SrNiCuSi (space group No. 187), silver substitutional on copper, site fraction 1/8 by SG4 → mean density of states in a window of roughly ±0.4 eV centred on EF 0.505 states/eV per atom
IrGe4 (space group No. 152), platinum substitutional on germanium (site 2 of 3), site fraction 1/24 by r2SCAN → mean density of states in a window of roughly ±0.4 eV centred on EF 0.253 states/eV per atom
Ti3Nb3C2As2 (space group No. 8) by PBEsol → mean density of states in a window of roughly ±0.4 eV centred on EF 0.483 states/eV per atom, ΔE_mix vs. Cmcm Nb3CAs and Cmcm Ti3CAs -12.04 meV atom⁻¹
Y3Ir2In4 (space group No. 174), neutral iridium on the yttrium site, relative to the pure elements, supercell of 27 atoms by PBEsol → formation energy E_f 3.29 eV
ZrTi2Sn2Se10 (space group No. 12), freestanding sheet, 2L by r2SCAN+D3(BJ) → energy of cleavage 0.36 J/m2
ilmenite ZnSnO3, selenium substitutional on tin, site fraction 1/8 by r2SCAN → theoretical largest energy gap near the Fermi level 1.723 eV, theoretical E_gap (HOMO-LUMO) 1.723 eV [measured: undoped ZnSnO3 (R-3): band gap 3.7 eV (powder, optical absorption)]
LaPd2SbP (space group P4/nmm), (100) surface, 8.9 Å film by HSE06 → theoretical energy gap 0.00 eV
MgLaPd2Al (space group P4/nmm) by r2SCAN → V/N 20.7 Å³ per atom